Calculated properties

1. RuCuSeTe (R3m): DFT-PBEsol formation enthalpy 0.09 eV/atom
2. GaAlO3 (R3c), -1.5% biaxial strain in the (10-10) plane: DFT-PBEsol atomic volume 8.9 Å³/atom
3. Y3Ga4N7 (C2/m): DFT-PBEsol hole effective mass m_h* harmonically averaged over directions 0.566 m0
4. SnZrTiS6, sheet: DFT-r2SCAN theoretical lowest direct bandgap 1.250 eV
5. Ge11Sn (P3m1): SevenNet-0 (machine-learned potential) min. optical phonon freq. at Γ (imag. as negative) 19.40 1/cm
6. hexagonal NiMg2, -0.5% (11-20) biaxial strain: DFT-PBEsol atomic volume 16.5 Å³/atom [measured: unstrained NiMg2 (P6222): volume 17.17 Å³/atom (diffraction)]
7. Pb2ZrBa3O9 (P4/mmm): r2SCAN+rVV10 theoretical E_g 0.00 eV
8. ferroelectric LiNbO3 (R3c), +4.5% shear strain between [1-100] and [0001]: DFT-PBE mean nearest-neighbor separation 1.909 angstrom, shortest O–neighbor distance in the first coordination shell 1.856 angstrom, largest O–ligand distance in the first coordination shell 2.275 angstrom
9. NaNO3 (R3m): DFT-r2SCAN formation enthalpy -0.98 eV/atom [measured: NaNO3 (R-3c): formation enthalpy -467 kJ/mol (298 K)]
10. Cd6S2Se3Te (P31m): DFT-PBEsol formation enthalpy -0.54 eV/atom
11. GaInTe2 (P-6m2): MACE-MPA-0+D3(BJ) (machine-learned potential) formation enthalpy -0.29 eV/atom
12. SnTiPb2O6 (Pmm2), +1.5% (100) biaxial strain: MACE-MPA-0 (machine-learned potential) atomic volume 14.0 Å³/atom
13. HfO2 (P42/nmc), at 2 GPa: GW (G0W0@LDA) theoretical lowest direct bandgap 6.452 eV [measured: HfO2 (monoclinic, P21/c) at ambient pressure: smallest direct gap 5.61 eV (powder, 300 K, diffuse reflectance)]
14. Nb2W3C2N3 (Pm): SevenNet-l3i5 (machine-learned potential) formation enthalpy -0.44 eV/atom
15. Ni5Pt2IrSi8 (Pm), -1.2% (001) biaxial strain: r2SCAN+rVV10 atomic volume 12.7 Å³/atom
16. AlSb (F-43m), +1.5% biaxial strain in the (001) plane: DFT-PBEsol atomic volume 29.6 Å³/atom [measured: unstrained AlSb (F-43m): volume 28.86 Å³/atom (diffraction)]